First-principles data

[HSE06+D3] C4H2N2S2 [#2]: magnetic moment = 0.00 μB/atom
[r²SCAN, from the Fermi surface] AlRe2 [#139]: mean intraband plasma frequency = 4.86 eV
[hybrid DFT (HSE06)] BaS4Ta2 [#25]: calculated band gap = 0.94 eV
[r²SCAN+rVV10] KMnSb [Cmcm]: theoretical density = 4.21 g/cc, cohesive energy = 2.89 eV atom⁻¹
[DFT (r2SCAN)] Ca3Pd [#62]: mean atomic volume = 31.5 Å3/atom
[r²SCAN+rVV10] AlI3 [#44]: mean atomic volume = 40.0 Å3/atom [expt.: AlI3 (P21/c): volume = 41.17 Å³/atom (diffraction)]
[r²SCAN+rVV10] Br6CaRa2 [#189]: static k value = 10.5
[hybrid DFT (HSE06)] AuH2Pb4Rb3 [#115]: calculated band gap = 0.07 eV
[DFT (PBEsol)] CY2 [#166]: mean atomic volume = 22.3 Å3/atom [expt.: volume = 22.71 Å³/atom (diffraction)]
[DFT (r2SCAN)] Tb2CuO4 [I4/mmm] (remark: 4f moments left out): magnetic moment = 0.00 μB/atom
[r²SCAN, of the electrons alone, at long wavelengths] Cu2Te4ThTl2 [#12]: optical anisotropy Δn = 0.091, n = 3.324
[PBEsol, quasi-harmonic to first order] LuGaTe2 [Fd-3m]: average linear thermal expansion coefficient at room temperature (PBEsol) = 17.4 10⁻⁶/K, average αL (PBEsol, 300–1000 K) = 17.6 10⁻⁶/K, GGA-PBEsol mean Grüneisen coefficient at room temperature = 1.45, thermal pressure coefficient αK_T at room temperature (PBEsol) = 2.05 MPa/K
[DFT (r2SCAN)] BrIPd [#14], gap: HSE06, wavelength: 589, thickness: 500: calculated Kane parameter Ep for the transition across the lowest direct bandgap = 0.67 eV
[DFT (r2SCAN)] Rb2ZrO3 [C2/m]: magnetic moment = 0.00 μB/atom
[DFT (r2SCAN)] ordered Mg0.5Cd0.5F2 [#36]: maximum thickness-mode coupling k_t² for longitudinal bulk acoustic waves = 16.0 %, maximum longitudinal piezoelectric constant e33 = 1.40 C m⁻², hydrostatic piezoelectric coefficient dh = 0.4 pC/N, minimum principal piezoelectric strain coefficient for a field along the polar axis = -1.8 pC/N, highest piezoelectric coupling k² for thickness-shear vibration = 73.3 %
[hybrid DFT (HSE06)] Cl3I2Nb [#31]: calculated band gap = 2.41 eV
[rev-vdW-DF2] LiBiOBr2 [P4/nmm]: mean atomic volume = 22.1 Å3/atom
[DFT (r2SCAN)] B2FeMo2 [#127]: magnetic moment = 0.00 μB/atom
[r²SCAN+rVV10, from the optical spectrum] InNSr [#129], wavelength: 633, thickness: 10: ħω_p (Drude) = 3.84 eV
[HSE06 with spin-orbit coupling] cubic LiSbZn: difference between the direct and fundamental band gaps (HSE06+SOC) = 0.46 eV, decrease in the HSE06 bandgap on including SOC = 0.23 eV
[DFT (r2SCAN)] IrN3Sr2 [#71]: root mean square Fermi velocity = 2.95 10⁵ m/s, ratio of the largest to the intermediate plasma frequency (r2SCAN) = 2.8
[DFT (r2SCAN)] AuPt [#166]: electron-phonon resistivity at 300 K = 4.1 micro-ohm cm [expt.: Au0.5Pt0.5 (alloy): resistivity = 43.5 μΩ cm (quenched single-phase solid solution, approximate maximum near 50% Au)]
[hybrid DFT (HSE06)] RbScTe4 [#125]: calculated band gap = 0.39 eV
[DFT (r2SCAN)] AlPd2Sr2 [#43]: calculated band gap = 0.00 eV
[DFT (r2SCAN)] Co3GeMn2 [#166]: magnetic moment = 2.14 μB/atom
[DFT (r2SCAN)] KLiO3Se [#9]: formation energy from the elements = -1.59 eV atom⁻¹
[r²SCAN+rVV10] BiTeCl [P21/m]: static k value = 28.0
[r²SCAN+rVV10] K2Li2Th3P4 [P-3m1]: magnetic moment = 0.00 μB/atom
[Boltzmann equation in PET-MAD, on a structure that the potential relaxed and DFT didn't] AsCoS [#29], temperature: 300: mean phonon thermal conductivity κph at room temperature from the Peierls-Boltzmann equation with a learned interatomic potential = 27.61 W m⁻¹ K⁻¹, maximum directional lattice thermal conductivity κ_lat at room temperature (BTE with MLIP force constants) = 30.12 W m⁻¹ K⁻¹, lattice contribution to the thermal conductivity at room temperature, minimized over direction (Boltzmann equation, ML interatomic potential) = 24.79 W m⁻¹ K⁻¹, κph anisotropy ratio (max/min, 300 K, MLFF + BTE) = 1.21, κL,avg (300 K, isotopically pure, BTE, MLIP) = 27.74 W m⁻¹ K⁻¹, average phonon broadening relative to mode frequency at room temperature from the BTE with a machine-learning force field = 0.3 %
[DFT (r2SCAN)] CuS2Y [#12]: magnetic moment = 0.00 μB/atom
[DD-RSH-CAM with spin-orbit coupling] BaS2Se [#113]: calculated band gap = 2.58 eV
[r²SCAN+rVV10] HfPb5TaTe [#59]: largest principal value of the plasma frequency tensor = 5.81 eV, plasma frequency spread Δωp (max − min) = 4.59 eV